DFT results

crystal; symmetry; system; method; remark; result; experiment
scandium aluminate; Cm, no. 8; -; rSCAN; -; theoretical band gap 3.47 eV; -
barium magnesium phosphide BaMg2P2; P-3m1, no. 164; under biaxial strain of +2.4% in the (10-10) plane; MACE-MPA-0+D3(BJ) (machine-learned potential); -; "energy relative to the unstrained cell 10.14 meV/atom; mean in-plane stress, positive in tension 2.715 GPa"; -
Ge5SiN8; R-3m; -; vdW-DF-cx; -; volume 9.9 Å³ per atom; -
Sr3Ru2O7; I4/mmm; -; DFT (PBE); -; "lattice constant a 3.971 Å; lattice constant c 20.47 Å; density 5.934 g/cm³; mean distance to the nearest neighbour 2.138 Å; shortest distance from O to its first shell of neighbours 1.986 Å; longest distance from O to its first shell of neighbours 2.009 Å"; a = 3.887, c = 20.732 Å (295 K, powder X-ray diffraction)
cesium ruthenium platinum fluoride Cs4RuPtF12; P-3m1, no. 164; -; r2SCAN meta-GGA; doubtful: it includes the strain energy of another functional's geometry; energy of formation -2.49 eV per atom; -
ordered Ba0.5Sr0.5TiO3; P4/mmm, no. 123; uniaxial [110] strain of +2%; DFT (PBEsol); -; theoretical smallest direct gap 1.795 eV; Ba0.5Sr0.5TiO3 (alloy, Pm-3m): smallest direct gap 3.96 eV (film, optical transmittance)
Re2VS4Se2; -; isolated sheet; DFT (PBEsol); -; "lattice constant a 3.130 Å; lattice constant b 16.67 Å; mean distance to the nearest neighbour 2.371 Å; height between the outermost atoms 3.220 Å; shortest distance from S to its first shell of neighbours 2.317 Å; longest distance from S to its first shell of neighbours 2.414 Å"; -
cadmium mercury telluride CdHg2Te3; Imm2, no. 44; -; Stillinger-Weber (force field); -; bulk modulus 42 GPa; -
VMoN2; P-3m1; -; DFT (PBEsol); -; density of states within about 0.4 eV of the Fermi level 0.451 states/eV per atom; -
HfGe2Si3N8; Pm, no. 6; -; DFT (PBEsol); -; mean distance from the Hf site to its 4 nearest neighbours 1.987 Å; -
SnGe4Te5; I4/mmm; -; DFT (PBEsol); -; volume 28.1 Å³ per atom; -
niobium titanium silicide NbTi3Si8; Pmm2, no. 25; uniaxial strain ∥ [100]: +2%, transverse dimensions constant; DFT (PBEsol); -; "mean distance to the nearest neighbour 2.514 Å; shortest distance from Si to its first shell of neighbours 2.404 Å; longest distance from Si to its first shell of neighbours 3.089 Å"; -